We ran HSE06 hybrid DFT on monoclinic RbK2BAs2 (C2/c) and found that its calculated electronic band gap is 2.07 eV. As measured, Li3TaO4 (alloy, Fm-3m) has a band gap of 4.65 eV. We ran HSE06 hybrid DFT on orthorhombic Li3TaO4 (Pmn21) and found that its calculated electronic band gap is 7.03 eV. We ran HSE06 hybrid DFT on HfVN (P4/nmm) and found that its calculated electronic band gap is 0.00 eV. We ran HSE06 hybrid DFT on monoclinic KTlZn2Cl8 (C2/m) and found that its calculated electronic band gap is 2.78 eV. Measurements on SrY2O4 (Pnma) find a band gap of 6.1 eV (vacuum-ultraviolet reflectance). We ran HSE06 hybrid DFT on orthorhombic SrY2O4 (Cmcm) and found that its calculated electronic band gap is 4.70 eV. We ran HSE06 hybrid DFT on trigonal PbNiIO6 (P312) and found that its calculated electronic band gap is 1.70 eV. We ran r2SCAN meta-GGA on tetragonal CoNi6Pd (P4/mmm) and found that its calculated electronic band gap is 0.00 eV. When CsTiSnCl6 (C2) is calculated with HSE06 hybrid DFT, the calculated electronic band gap is 2.75 eV. When trigonal NaAgSnCl6 (P-31c) is calculated with HSE06 hybrid DFT, the calculated electronic band gap is 2.85 eV. We ran r2SCAN meta-GGA on YRuIn (P21/m) and found that its calculated electronic band gap is 0.00 eV. Experiment gives PdS2 (Pbca) a band gap of 0.7 eV. When orthorhombic PdS2 is calculated with GW (G0W0@HSE06), the calculated electronic band gap is 1.12 eV. We ran HSE06 hybrid DFT on monoclinic Rb3TbAc2Se6 (C2/m) (remark: 4f levels left out) and found that its calculated electronic band gap is 3.11 eV. We ran HSE06 hybrid DFT on triclinic KC2O4N5·2H2O (P1) and found that its calculated electronic band gap is 3.82 eV. When trigonal Sr3Mn2TcO9 (P-3m1) is calculated with HSE06 hybrid DFT, the calculated electronic band gap is 0.00 eV. We ran HSE06 hybrid DFT on CeGdSbI2 (P3m1) and found that its calculated electronic band gap is 0.00 eV. When tetragonal Cu3AsO4 (I-42m) is calculated with HSE06 hybrid DFT, the calculated electronic band gap is 0.43 eV. We ran HSE06 hybrid DFT on orthorhombic YAuSe2 (Pmn21) and found that its calculated electronic band gap is 1.83 eV. We ran HSE06 hybrid DFT on CdMn(CO3)2 (R-3) and found that its calculated electronic band gap is 4.50 eV. When Na2BeTiS4 (I-4) is calculated with HSE06 hybrid DFT, the calculated electronic band gap is 3.26 eV. We ran HSE06 hybrid DFT on monoclinic CaYAl3O7 (P21) and found that its calculated electronic band gap is 5.97 eV. When Hf3SnO8 (P2) is calculated with HSE06 hybrid DFT, the calculated electronic band gap is 5.51 eV. We ran HSE06 hybrid DFT on rhombohedral PtCrO2 (R-3m) and found that its calculated electronic band gap is 0.00 eV. We ran r2SCAN meta-GGA on V6CrPt (Amm2) and found that its calculated electronic band gap is 0.00 eV. When Zr2Te (C2/m) is calculated with HSE06 hybrid DFT, the calculated electronic band gap is 0.00 eV.